Computed values

- cubic TiBaO3 (space group Pm-3m): DFT-PBEsol calculated electronic band gap 1.7 eV; vs experimental value: band gap = 3.41 eV (thermal gap from high-temperature equilibrium conductivity (above 600 C), conductivity minimum vs PO2)
- monoclinic ordered Si0.25Ge1.75Mo (space group Pm), under biaxial strain of +1% in the (001) plane: WC density of states N(E) averaged over approximately E_F ± 0.4 eV 0.141 states/eV per atom
- rhombohedral ordered ZnS0.5Se0.5 (space group R3m), at 3 gigapascals: DFT-PBE orientationally averaged effective hole mass (harmonic average) 0.308 m_e
- alpha-Si3N4 (space group P31c), under biaxial strain of +3% in the (11-20) plane: HSE06@PBE calculated minimum direct band gap 6.076 eV; vs experimental value: unstrained Si3N4 (P31c): optical gap = 5.6 eV (powder, diffuse reflectance edge)
- monoclinic NbLuO4 (space group P2/c): DFT-PBEsol V/N 12 Å^3/atom
- monoclinic NiRuSi2 (space group P21): DFT (r2SCAN) G_Hill 106.6 GPa, polycrystalline Young's modulus (Hill) 277.1 GPa, Voigt-Reuss-Hill Poisson ratio ν_VRH 0.299, isotropic aggregate V_P 7.061 km s⁻¹, polycrystalline transverse sound velocity 3.778 km s⁻¹, Debye characteristic temperature from elastic data 548.8 K
- InAl2N3 (space group P3m1), -3% uniaxial strain along [1-100]: PET-MAD-S 1.6+D3(BJ) (machine-learned potential) V/N 12 Å^3/atom
- KAgGeS3 (space group P21): PBE+D3(BJ) formation enthalpy -0.7 eV per atom
- monoclinic AgSe (space group C2/c): DFT (LDA) density of states N(E) averaged over approximately E_F ± 0.4 eV 0.401 states/eV per atom
- orthorhombic VInO2S2 (space group Cmmm): DFT-PBE V/N 16 Å^3/atom
- wurtzite InN (space group P63mc): DFT-PBEsol B_0 135 GPa; vs experimental value: bulk modulus = 144 GPa (wurtzite, X-ray diffraction)
- monoclinic Sr3Si2P4 (space group C2/c): PBE0@PBE calculated minimum direct band gap 2.521 eV